Computed values

[GGA-PBE] InAl2GaSe6, sheet: electron effective mass = 0.39 mₑ
[GGA-PBE] rhombohedral AgAl (space group R-3m): DOS within ~0.2 eV of EF = 0.343 states/eV per atom, average Fermi velocity = 9.434 10⁵ m/s
[PBEsol+D3(BJ)] trigonal In4Se3S (space group P3m1): electron effective mass = 0.07 mₑ
[GGA-PBEsol] orthorhombic SnGeO3 (space group Amm2) (remark: doubtful: it includes the strain energy of another functional's geometry): ΔEf = -1.32 eV atom⁻¹
[GGA-PBEsol] Au2Sb (space group Fd-3m): atomic volume = 20.2 Å³/atom
[BLYP] rhombohedral HgCs2S2O6 (space group R-3m): computed band gap Eg = 1.59 eV
[rev-vdW-DF2] trigonal GeSc4Te7 (space group P-3m1), (0001) in-plane biaxial strain of +0.8%: atomic volume = 29.5 Å³/atom
[GGA-PBEsol] orthorhombic NiSrOTe (space group Cmcm): atomic volume = 20.6 Å³/atom
[GGA-PBE] tetragonal SnTiPb2O6 (space group I4mm), external pressure of 3 GPa (remark: doubtful: the cell's symmetry or starting geometry may have kept it from a lower structure): atomic volume = 13.9 Å³/atom
[HSE06@PBE] trigonal Zn8S5Se3 (space group P3m1), (0001) in-plane biaxial strain of -1%: computed Eg^dir = 2.496 eV
[GGA-PBE] Sb2SiO5 (space group Cmc21): ΔEf = -1.83 eV atom⁻¹
[Stillinger-Weber (force field)] MoSeTe, 2D slab (remark: without LO-TO splitting): highest optical phonon frequency at Γ = 378 cm-1
[mBJ] tetragonal TiZrHf2S8 (space group P-42m), external pressure of 10 GPa (remark: doubtful): electron effective mass = 0.80 mₑ
[GGA-PBEsol] cubic Ta2LiRbO6 (space group Fm-3m) (remark: doubtful): directionally averaged hole effective mass (harmonic mean) = 1.527 mₑ
[PBE+D3(BJ)] orthorhombic Al4P3As (space group Amm2): bulk modulus K = 84 GPa
[GGA-PBE] zinc-blende titanium carbide (space group F-43m): atomic volume = 13.2 Å³/atom [experimental value: TiC (Fm-3m): volume = 10.13 Å³/atom (diffraction)]
[LDA] cubic SnSi7 (space group P-43m), (001) in-plane biaxial strain of -0.5% (remark: without LO-TO splitting): highest optical phonon frequency at Γ = 489 cm-1
[GGA-PBEsol] orthorhombic AgMo (space group Cmmm), under +0.75% shear between [010] and [100]: lowest optical-branch frequency at the BZ center (negative for an imaginary mode) = 71.71 cm-1
[GGA-PBE] monoclinic SiGe3 (space group C2/m): atomic volume = 23.0 Å³/atom
[r²SCAN] tetragonal CoIrBi2O6 (space group P4mm) (remark: doubtful: it includes the strain energy of another functional's geometry): ΔEf = -0.98 eV atom⁻¹
[GGA-PBE] chalcopyrite zinc germanium phosphide: computed band gap Eg = 1.14 eV [experimental value: band gap = 2.2 eV (chalcopyrite, 0 K, direct)]
[HSE06@PBE] monoclinic SnZn2SiO6 (space group P2_1/c): computed Eg^dir = 4.109 eV
[MACE-MPA-0 (machine-learned potential)] orthorhombic Cu2NiPt (space group Pmm2) (remark: without LO-TO splitting): highest optical phonon frequency at Γ = 225 cm-1
[LDA] rhombohedral GeSc2Te4 (space group R-3m): computed band gap Eg = 0.00 eV